First-principles data

1. cubic double perovskite Sr₂AlSbO₆, +1.5% axial strain in the [110] direction: LAK volume 12 A^3/atom
2. BiSb₃Se₆ in #160: PET-OMat-S+D3(BJ) (machine-learned potential) volume 27 A^3/atom
3. beta-SrSi₂ in #141, (110) plane strained biaxially by +3%: PET-OMat-S (machine-learned potential) volume 24 A^3/atom; vs experiment: unstrained SrSi2 (I41/amd): volume = 22.63 Å³/atom (diffraction)
4. Ba2YPaO6 in Fm-3m: MACE-MPA-0 (machine-learned potential) volume 17 A^3/atom
5. ordered Mg₀.₅Zn₀.₅O in #156, P3m1-type order, 33% pairs of dissimilar atoms: SevenNet-0 (machine-learned potential) volume 12 A^3/atom
6. Mo₂RhNiAl₄ in #166, under an applied pressure of 8 GPa: DFT (PBE) volume 14 A^3/atom
7. ordered Zn₂Sn₀.₅Si₀.₅O₄ in #82, (110) plane strained biaxially by -1.5%: PET-OMat-S (machine-learned potential) volume 13 A^3/atom
8. CoNiAl₂ in #4: MEAM (force field) volume 12 A^3/atom
9. AgNiZn in #189: DFT (r2SCAN) volume 14 A^3/atom
10. rock-salt NaBr in #225: SCAN volume 26 A^3/atom; vs experiment: volume = 26.65 Å³/atom (305 K, diffraction)
11. SnMoO5 in P21/m: rev-vdW-DF2 volume 13 A^3/atom
12. InGaPSb in Pmm2, -2.4% biaxial strain in the (100) plane: SevenNet-l3i5+D3(BJ) (machine-learned potential) volume 26 A^3/atom
13. Sn₂WSiO₈ in #160, under an applied pressure of 2 GPa: WC volume 26 A^3/atom
14. Ti₄VCN₄ in #71, (001) plane strained biaxially by +1.6%: DFT (r2SCAN) volume 10 A^3/atom
15. ordered ZnSe₀.₅Te₀.₅ in #156, (101̄0) plane strained biaxially by -2%: Stillinger-Weber (force field) volume 25 A^3/atom
16. CdHgZnSe₃ in #44: PET-OMat-S (machine-learned potential) volume 28 A^3/atom
17. ordered Ta₀.₅Nb₀.₅P in #44: DFT-LDA volume 15 A^3/atom
18. Sr₂TiSnO₆ in #123, under an applied pressure of 4 GPa: CHGNet 0.3.0+D3(BJ) (machine-learned potential) volume 13 A^3/atom
19. ordered WS₁.₅Te₀.₅ in #44: PBE+D3(BJ) volume 19 A^3/atom
20. BeF₂ in #225: PET-OMat-S (machine-learned potential) volume 8 A^3/atom; vs experiment: BeF2 (P6222): volume = 12.43 Å³/atom (diffraction)
21. Ba₂NiOsO₆ in #164: PBE+U volume 14 A^3/atom; vs experiment: volume = 13.36 Å³/atom (diffraction)
22. ordered Ba₀.₅Sr₀.₅ZrO₃ in #38, -0.75% axial strain in the [010] direction: MACE-MPA-0 (machine-learned potential) volume 15 A^3/atom
23. NbNO in #109, +1% axial strain in the [110] direction: DFT (PBE) volume 13 A^3/atom; vs experiment: unstrained NbNO (P21/c): volume = 10.65 Å³/atom (diffraction)
24. α-CsPbI₃ in #221: SevenNet-0+D3(BJ) (machine-learned potential) volume 50 A^3/atom; vs experiment: CsPbI3 (Pnma): volume = 47.46 Å³/atom (295 K, diffraction)
25. Ba3SnTi2O9 in Cmmm: MACE-MPA-0+D3(BJ) (machine-learned potential) volume 13 A^3/atom
26. Sb in #194: DFT-LDA volume 29 A^3/atom; vs experiment: volume = 25.11 Å³/atom (diffraction)
27. Ca₃SnI₈ in #156: rev-vdW-DF2 volume 40 A^3/atom
28. NbNBr in #31: DFT-LDA volume 20 A^3/atom
29. ordered Hg₀.₅Zn₀.₅Te in #156: DFT-LDA volume 30 A^3/atom
30. ordered Hf₀.₅Zr₀.₅C in #166, under an applied pressure of 5 GPa: DFT (PBE) volume 13 A^3/atom
31. AuSbS₂ in #99, -1.2% axial strain in the [110] direction: PBE+D3(BJ) volume 21 A^3/atom
32. Ti₃Fe₅ in #229, (001) plane strained biaxially by -3%: EAM (force field) volume 13 A^3/atom